DFT results

Crystal & Symmetry & System & Functional & Remark & Result & measured \\
\hline
ZnGeN2 & R3m, #160 & - & PET-OMat-S+D3(BJ) (machine-learned potential) & - & E_form -0.2 eV per atom & - \\
PtPd3Si4 & Cmc2_1, #36 & - & r2SCAN meta-GGA & - & theoretical E_g 0.0 eV & - \\
SiO2 & Cc, #9 & (010) surface, 13.2-Å-thick slab & GGA-PBE & - & E_surf 1.8 J m-2 & SiO2 (phase not stated): mean surface energy 0.307 J/m² (silica) \\
La8Te & P-62m, #189 & neutral La vacancy defect (v_{La}) (12-fold site), supercell of 27 atoms, under tellurium-rich conditions & GGA-PBEsol & - & E_form 1.2 eV & - \\
Mg5Al2 & C2/m, #12 & - & GGA-PBE & - & mean bond length at the Al site for 10-fold coordination 2.977 Å & - \\
FePdNi & Imm2, #44 & (010) surface, 5.3-Å-thick slab & GGA-PBEsol & - & E_surf 2.4 J m-2 & - \\
InGaS2 & R3m, #160 & freestanding sheet, 4 ML & PBE+D3(BJ) & - & nearest-neighbor distance averaged over all atoms 2.446 Å; vertical distance between the top and bottom atoms 28.55 Å; average interlayer spacing 7.870 Å & - \\
Sn3Si3N8 & P-6, #174 & - & HSE06 hybrid DFT & - & theoretical largest E_g near the Fermi energy 2.808 eV; theoretical highest occupied to lowest unoccupied eigenvalue gap 2.808 eV & - \\
cubic SrCl2 & - & - & GGA-PBE & - & cell volume per atom 29 A^3/atom & volume 28.23 Å³/atom (diffraction) \\
CdInAlO4 & R3m, #160 & neutral Al vacancy defect (v_{Al}), relative to the pure elements, supercell of 28 atoms & DFT-LDA & doubtful: it includes the strain energy of another functional's geometry & E_form 12.2 eV & - \\
CdGeBr2Cl4 & - & freestanding sheet & optB88-vdW & - & conduction-band effective mass 3.94 m0 & - \\
SnSi2Ge3 & P3m1, #156 & Bi replacing Si (Bi_{Si}) (site 2 of 2), 1/8 substitution & GGA-PBE & - & substitutional energy 0.8 eV & - \\